1. monoclinic TaScS4 (P2/m), ε_biax = +2.4% in the (100) plane, all other strains zero: LDA calculated bandgap energy 0.17 eV
2. CuCN (P6mm), on the lattice of AuCN: HSE06+D3 (remark: doubtful: two programs disagree under rev-vdW-DF2) calculated bandgap energy 3.10 eV
3. orthorhombic AlIrRh (Fmmm): PBEsol calculated bandgap energy 0.00 eV
4. monoclinic TiAlLaO5 (C2/c): DD-r²SCANH calculated bandgap energy 6.05 eV
5. trigonal ZrHfSe2Te2 (P-3m1), in the unit cell of HfTiSe2Te2: HSE06+D3(BJ) calculated bandgap energy 0.00 eV
6. TlAlW2O8 (P-3m1): PBEsol0 calculated bandgap energy 6.99 eV
7. murdochite-type MnMg6O8, +1% strain along [001], no Poisson relaxation: PBE0-1/3 calculated bandgap energy 5.77 eV
8. monoclinic Zn4CdSeTe4 (Cm), shear strain of +2.4% between the [0001] and [1-100] directions: optB88-vdW calculated bandgap energy 0.27 eV
9. tetragonal Al5Pt4Ir (P4/mmm): PBEsol calculated bandgap energy 0.00 eV
10. rhombohedral CoFeLa2O6 (R-3): HSE06 calculated bandgap energy 2.96 eV
11. rhombohedral Zn6PbTe7 (R3m): HSE06 calculated bandgap energy 1.18 eV
12. Ca3NiO4 (R-3c): HSE06 calculated bandgap energy 3.46 eV
13. C12H8AgN5O3 (C2), at 4.5 GPa: HISS+SOC calculated bandgap energy 3.39 eV
14. Co4PdFe (Pmm2): HSE06 calculated bandgap energy 0.00 eV
15. Mo2GaC MAX phase (P63/mmc): optB86b-vdW calculated bandgap energy 0.00 eV; vs measured: band gap 0 eV (MAX phase, a metal, no gap)
16. tetragonal AuCs5O2Te (P4/mmm): ωB97X calculated bandgap energy 6.22 eV
17. monoclinic VZrO4 (P2/c), ISPIN = 1: r²SCAN calculated bandgap energy 0.00 eV
18. hexagonal diamond silicon, shear strain of +2.25% between the [0001] and [1-100] directions: mBJ calculated bandgap energy 1.09 eV; vs measured: unstrained Si (4-layer polytype, P63/mmc): band gap 1.2 eV (optical transmission)
19. tetragonal SnPt2U2 (P4/mbm): r²SCAN calculated bandgap energy 0.00 eV; vs measured: SnPt2U2 (P42/mnm): band gap 0 eV (a metal, no gap)
20. CsHgScF6 (P312): SCAN0 calculated bandgap energy 6.45 eV
21. monoclinic GeOTe (P21/m): rMS-RPBEl calculated bandgap energy 0.00 eV
22. cubic Ni2Nb (Fd-3m), biaxial ε∥ = -1.6%, (001) plane: WC calculated bandgap energy 0.00 eV
23. tetragonal Pd5VTe (P4/mmm), -1.5% [001] uniaxial strain: HSE06 calculated bandgap energy 0.00 eV
24. kyanite (Al2SiO5) (P-1), -2.4% strain along [100], no Poisson relaxation: PBE0@PBE calculated bandgap energy 8.73 eV; vs measured: unstrained Al2SiO5 (kyanite, P-1): band gap 9.4 eV (300 K, normal-incidence specular reflectance)